Computed values

r2SCAN gives the (11-20) surface plane of Cd3 S3 Se2 Zn2 (No. 160) (slab thickness = 4.0 Å) a surface formation energy of 0.3 J/m2.
PW91 predicts that the (100) surface of AgCuAl2 (Imm2) (8.7 Å film) has a calculated band gap of 0.0 eV.
Experimentally, InAs (F-43m) has a volume of 27.79 Å³/atom (diffraction). PBEsol predicts that zincblende indium monoarsenide has an atomic volume of 28 Å³ per atom.
optB88-vdW gives a neutral Ti-on-W antisite defect (Ti_W) in O4 Ti1 W1 (No. 113) (24-atom simulation cell, with respect to the elemental phases) (remark: doubtful: it includes the strain energy of another functional's geometry) a ΔEf of -3.9 eV.
r2SCAN predicts that LiPd7 (Fm-3m) has an a-axis lattice constant of 7.764 Å.
WC gives Al1 Ga1 P2 (No. 26) a formation enthalpy of -0.5 eV per atom.
LDA gives C1 Ca3 O1 (No. 221) an atomic volume of 17 Å³ per atom.
PBE predicts that As4 B5 Ga1 Sb2 (No. 8) has an atomic volume of 17 Å³ per atom.